Simulation summary

vdW-DF-cx run on PtTeCl2 [P-1] finished: V/N = 23.5 Å^3/atom
N12 run on TiSiC2 [No. 156], under 3 GPa pressure finished: V/N = 11.0 Å^3/atom
DFT-PBEsol run on K6B2Sb2AsP [P1] finished: V/N = 32.6 Å^3/atom
DFT (LDA) run on ZrO2 [No. 12] finished: V/N = 14.5 Å^3/atom; vs observed: ZrO2 (P21/c): volume = 11.73 Å³/atom (298 K, diffraction)
DFT-PBEsol run on Li3VS3Se [No. 160] finished: V/N = 26.2 Å^3/atom
PET-OMAD-S+D3(BJ) (machine-learned potential) run on WSeCl4 [P-1] finished: V/N = 23.6 Å^3/atom
DFT-HSE06 run on ordered Mg0.25Zn0.5Cd0.25S0.5Se0.5 [No. 6] finished: V/N = 23.6 Å^3/atom
DFT-PBEsol run on Cu5Al3 [No. 65] finished: V/N = 12.4 Å^3/atom